| Crystal | Symmetry | Case | Method | Remark | Result | measured |
|---|---|---|---|---|---|---|
| La<sub>6</sub>CoSn<sub>2</sub> | Fm-3m | - | r2SCAN | - | shear modulus 23 GPa; Young's modulus 59 GPa | - |
| orthorhombic Y<sub>2</sub>TiO<sub>5</sub> | Pnma | - | HSEsol | - | computed least direct gap 5.40 eV; computed band gap with spin-orbit coupling 5.27 eV; density 4.88 g/cm³; energy above competing phases -20 meV/atom | - |
| Pb<sub>3</sub>SnTe<sub>4</sub>(01-18) | R-3m | - | r2SCAN+rVV10 | - | surface energy 0.32 J/m² | - |
| Ag(C<sub>4</sub>H<sub>6</sub>N<sub>2</sub>S)(NO<sub>3</sub>) | P-1 | - | r2SCAN+rVV10 | - | net moment 0.00 μB per atom | - |
| In<sub>6</sub>Se<sub>7</sub> | P2<sub>1</sub>/m | - | r2SCAN | - | density 6.01 g/cm³; energy above competing phases 40 meV/atom; cohesive energy 3.11 eV/atom | - |
| Ag<sub>2</sub>ZnIn<sub>2</sub>S<sub>5</sub> | I-42d | - | r2SCAN | - | density 4.74 g/cm³; energy above competing phases 14 meV/atom; cohesive energy 3.32 eV/atom | - |
| Ag<sub>2</sub>SnTe<sub>2</sub>S | Cmc2<sub>1</sub> | - | r2SCAN+rVV10 | - | density 5.82 g/cm³; energy above competing phases 72 meV/atom; cohesive energy 3.14 eV/atom | - |
| LiZn<sub>2</sub>AlSe<sub>4</sub> | I-42m | - | r2SCAN+rVV10 | - | shear modulus 25 GPa; Young's modulus 65 GPa | - |
| B20 RuGe | P2<sub>1</sub>3 | - | r2SCAN | - | energy of formation -0.26 eV per atom | - |
| inverse spinel zinc orthostannate | Imma | copper interstitial defect | r2SCAN | - | volume that one added Cu atom takes up 16.8 Å³; change of the cell's net moment with one Cu atom added 0.00 μB | - |
| CaYIr4 | F-43m | - | r2SCAN+rVV10 | - | shear modulus 79 GPa; Young's modulus 211 GPa | - |
| Sn<sub>3</sub>GeO<sub>8</sub> | Immm | gold interstitial defect | a hydrogen-like model (on r2SCAN's band mass) | a hydrogen-like estimate | defect's donor level, below the conduction-band bottom 0.02 eV | - |
| InAlSb<sub>2</sub> | P-4m2 | - | DD-RSH-CAM with spin-orbit coupling | - | computed band gap 1.12 eV | - |
| C14 Nb<sub>2</sub>Co<sub>3</sub>Si | - | - | r2SCAN | - | density 8.58 g/cm³; energy above competing phases 32 meV/atom; cohesive energy 5.64 eV/atom; states at Fermi level 0.97 per eV per atom | - |
| La4CoCu3 | Pm | (102) surface | r2SCAN+rVV10 | - | surface energy 1.04 J/m² | - |
| K<sub>3</sub>NaFe<sub>2</sub>O<sub>8</sub> | P-3m1 | - | r2SCAN+U | - | energy of formation -1.39 eV per atom | - |
| HgCd5O6 | C2/m | - | HSE06 | or more | least vertical distance from the electrons' band to the next, near its edge, in HSE06 3 eV; least vertical distance from the electrons' band to the next, near its edge, in HSE06, up to 5 eV 5.00 eV | - |
| MgGa2Te2Se2 | C2 | - | r2SCAN+rVV10 | - | shear modulus 19 GPa; Young's modulus 49 GPa | - |
| bixbyite indium oxide | - | ruthenium incorporated on the indium sublattice | the study of a defect in HSE06 (with r2SCAN's lattice and size correction) | - | defect's donor level by HSE06, below the conduction-band bottom 0.25 eV; defect's deepest level by HSE06, from the nearer band edge 1.23 eV | - |
| Ba<sub>24</sub>Sr<sub>11</sub>InO<sub>36</sub> | Pm | - | r2SCAN | - | energy of formation -2.76 eV per atom | - |
| SiF<sub>4</sub> (silicon tetrafluoride) | I-43m | - | CCSD(T) on pairs of molecules (with Hartree-Fock, MP2 and D4 for the rest) | - | lattice energy by CCSD(T) 28.3 kJ/mol | - |
| 4H-SrMnO3 | P63/mmc | - | r2SCAN | - | elongation of the equilibrium shape 1.31; flatness of the equilibrium shape 1; share of the equilibrium shape on its main form of face 38 %; mean surface energy of the equilibrium shape 1.20 J/m²; formation energy of a 5 nm particle -2.519 eV per atom; sphericity of the equilibrium shape 0.94 | - |
| LuTaO<sub>4</sub> (lutetium tantalate) | P2/c | oxygen vacancy | r2SCAN, against HSE06's band edges | - | O vacancy's donor level below the conduction-band bottom 1.96 eV; defect's deepest level, from the nearer band edge 1.96 eV; defect's acceptor level, above the valence-band top 4.93 eV | - |
| Sm5In2Te2 | Cmce | interstitial H | r2SCAN+rVV10 | 4f moments left out | binding energy of one added H atom 0.48 eV; volume that one added H atom takes up 5.4 Å³; change of the cell's net moment with one H atom added -0.93 μB | - |
| TlScS<sub>2</sub> | P6<sub>3</sub>/mmc | - | HSE06 | - | computed least direct gap 2.69 eV; computed band gap with spin-orbit coupling 1.27 eV | band gap 1.51 eV (optical) |
| In<sub>3</sub>AlN<sub>4</sub> | Cm | - | r2SCAN | - | share of the equilibrium shape on its main form of face 30 % | - |
| YPt2Zn9 | I41/amd | (310) surface | r2SCAN | - | surface energy 1.20 J/m² | - |
| ZrSeS2 | P21/m | - | an optimally tuned hybrid (PBE-based) | - | tuned share of exact exchange at short range 26.8 %; spread of the Wannier function that it's tuned on 2.78 Å² | - |
| chalcopyrite MgSnAs<sub>2</sub>(110) | - | - | RPBE | - | adsorption energy of H by RPBE 0.02 eV | - |
| BiCoO(AsO<sub>4</sub>) | P-1 | - | r2SCAN+rVV10, with faces that a learned potential relaxed and DFT didn't | - | formation energy of a 5 nm particle, from slabs that a learned potential relaxed and DFT didn't -1.326 eV per atom | - |
| Ni<sub>3</sub>Pt<sub>4</sub> | R3 | - | PBEsol | - | shear modulus 87 GPa; Young's modulus 234 GPa | - |
| SrZn3Ga | I-4m2 | - | r2SCAN | - | volume 20.1 Å³ per atom | - |